Within PBEsol, zinc-blende AlP (constrained to the GaP lattice) is found to have an average nearest-neighbour interatomic distance of 2.354 Å and a ⟨dNN⟩ (Al site, 4-fold coordination) of 2.354 Å.
Within MACE-MPA-0 (machine-learned potential), FePtNi [P3m1] (-0.5% biaxial strain in the (0001) plane) is found to have a volume per atom of 13.2 Å³ per atom.
C54 TiSi2 was studied in PET-OMAD-S (machine-learned potential), where its volume per atom equals 13.8 Å³ per atom. As measured, it has a volume of 14.14 Å³/atom (diffraction).
Within WC, BiAs [F-43m, no. 216] is found to have a N(E) within ~0.2 eV of EF of 0.467 states/eV per atom.
Ga3AlN3P [P3m1, no. 156] was studied in PET-MAD-S 1.6 (machine-learned potential), where its minimum optical phonon frequency ω_min at the Γ point (imaginary modes negative) equals 87.82 cm-1.
Na2MnCl4 [Pbam] (+3% uniaxial strain along [001]) was studied in PBE, where its distance from manganese to the furthest atom in its first coordination sphere equals 2.635 Å and its strain averaged over the two transverse directions equals -0.921 %.
Within PBE, ZrMoO5 [Pm, no. 6] (ε_biax = -0.5% in the (010) plane) (remark: doubtful: the k-points may have missed a band edge, or a crossing of bands) is found to have an electron effective mass of 0.77 m0.
SbNbS4 [I-4] was studied in r2SCAN+D3(BJ), where its heat of formation equals -0.55 eV atom⁻¹.
Within PBEsol, SrPbHfTiO6 [Pmm2] (-3.6% uniaxial strain along [100], other dimensions held) is found to have a theoretical bandgap energy of 2.32 eV.
Within PET-OMat-S (machine-learned potential), Au5CuSn6 [P-3m1] is found to have a minimum optical phonon frequency ω_min at the Γ point (imaginary modes negative) of 26.36 cm-1.
Within PBE, LuBiAl2O6 [P4/mmm, no. 123] is found to have an electron effective mass of 0.33 m0.
Within PBE, LaNbSi2 [Pmn21, no. 31] is found to have a volume per atom of 19.9 Å³ per atom.
Within PBE, ordered Sc0.6In0.4N [C2/m, no. 12] (uniaxial strain ∥ [001]: -0.75%) is found to have a volume per atom of 12.0 Å³ per atom.
Within PBE+D3(BJ), InGaSe2 [P-3m1] is found to have a volume per atom of 26.9 Å³ per atom.
ScZnInO4 [R3m, no. 160] ([0001], [1-100] shear strain component = +1.5%) was studied in PBE, where its orientationally averaged effective hole mass (harmonic average) equals 2.004 m0, its ΔE vs. the undeformed cell equals 0.473 meV per atom and its shear stress σs equals 0.759 GPa.
Within r2SCAN, Li2MnNiO4 [Imma, no. 74] is found to have a maximum spin magnetic moment on a single atom of 2.900 μB.
Mo5B2Si [I4/mcm, no. 140] was studied in PET-OMat-S (machine-learned potential), where its heat of formation equals -0.41 eV atom⁻¹.
Within PBE, RbC8 [Fddd, no. 70] (under an applied pressure of 4 GPa) is found to have a volume per atom of 12.7 Å³ per atom.
Within PBEsol, a freestanding sheet of Bi2ScSbTe6 (remark: doubtful) is found to have an electron effective mass of 0.24 m0.
Within PBEsol, Zn2HfSnO6 [R3, no. 146] (ε_biax = +1% in the (0001) plane) (remark: doubtful) is found to have an average in-plane stress (tensile positive) of 3.417 GPa.
TaTiN2 [P-6m2, no. 187] was studied in PBEsol, where its volume per atom equals 10.1 Å³ per atom.
Within HSE06@PBE, a sheet of SnGeBi4Te8 is found to have a theoretical min. direct gap of 0.790 eV.
Sr2VAs2O9 [Cc, no. 9] was studied in PBE+U, where its magnetization M equals 0.07 Bohr magnetons per atom.
Li2RhGa [F-43m, no. 216] (constrained to the Li2AuGa lattice) was studied in PBE, where its N(E) within ~0.2 eV of EF equals 0.383 states/eV per atom, its average Fermi velocity equals 6.913 10⁵ m/s, its Drude plasma energy ħω_p averaged over directions equals 5.789 eV and its direction-averaged ρλ equals 10.85 10⁻¹⁶ Ω m².
Mn3Ni3Ge2 [R-3m, no. 166] was studied in SevenNet-l3i5 (machine-learned potential), where its shear modulus (VRH average) equals 36.17 GPa, its polycrystalline Young's modulus (Hill) equals 100.7 GPa, its elastic stiffness constant C11 equals 279.3 GPa, its elastic stiffness constant C12 equals 115.2 GPa, its elastic stiffness constant C13 equals 86.18 GPa and its elastic stiffness constant C33 equals 270.9 GPa.
Within PBE+D3(BJ), ZrSSe [P21/m, no. 11] is found to have a heat of formation of -1.50 eV atom⁻¹.
Within rev-vdW-DF2, h-BN [P63/mmc] (+1.5% uniaxial strain along [1-100]) is found to have a theoretical min. direct gap of 3.470 eV. When BN (hexagonal (layered), P63/mmc) is measured, the smallest direct gap is 6.42 eV (film, 300 K, photocurrent excitation spectroscopy).
Within PBE+D3, ordered CuIn0.5Al0.5O2 [P-6m2, no. 187] (under an applied pressure of 6 GPa) (remark: doubtful: the differences between the cells may be largely numerical noise or rounding) is found to have an orientationally averaged effective hole mass (harmonic average) of 1.412 m0.
HfN [P63/mmc] (+3.6% uniaxial strain along [0001], other dimensions held) was studied in PBEsol (remark: doubtful), where its average Fermi velocity equals 5.114 10⁵ m/s.
TaCd3 [Pm-3m, no. 221] was studied in LDA (VWN), where its N(E) within ~0.2 eV of EF equals 0.360 states/eV per atom and its average Fermi velocity equals 5.419 10⁵ m/s.
CoPtPd2Si4 [Pm, no. 6] was studied in PBE, where its N(E) within ~0.2 eV of EF equals 0.267 states/eV per atom.
Within HSE06, a freestanding sheet of ZnH2O2 is found to have a theoretical min. direct gap of 3.792 eV.